Calculations on ordered InAs0.25P0.75 in P-43m with PET-OMat-S (machine-learned potential) yield an average volume per atom of 27.2 Å³ per atom.
With DFT (PBE), we obtain for AgAu3Cd4Sb4 in P-43m an average volume per atom of 24.8 Å³ per atom.
With PET-OMAD-S+D3(BJ) (machine-learned potential), we obtain for ordered In0.5Ga0.5Se in R3m an average volume per atom of 25.0 Å³ per atom.
With PET-OMat-S (machine-learned potential), we obtain for LaY in R3m an average volume per atom of 34.8 Å³ per atom.
With DFT (PBE), we obtain for α-MgH2 in P42/mnm an average volume per atom of 10.2 Å³ per atom. When MgH2 (P42/mnm) is measured, the volume is 10.27 Å³/atom (diffraction).
Calculations on monoclinic Cr3Se4 in C2/m with MACE-MPA-0 (machine-learned potential) yield an average volume per atom of 20.2 Å³ per atom.
With MACE-MPA-0 (machine-learned potential), we obtain for Na2HgO2 in I4/mmm an average volume per atom of 16.4 Å³ per atom. Measurements on Na2HgO2 (I4/mmm) find a volume of 15.49 Å³/atom (diffraction).
Calculations on Y3ErNi4Sb4 in P-43m with PET-OMat-S (machine-learned potential) yield an average volume per atom of 21.3 Å³ per atom.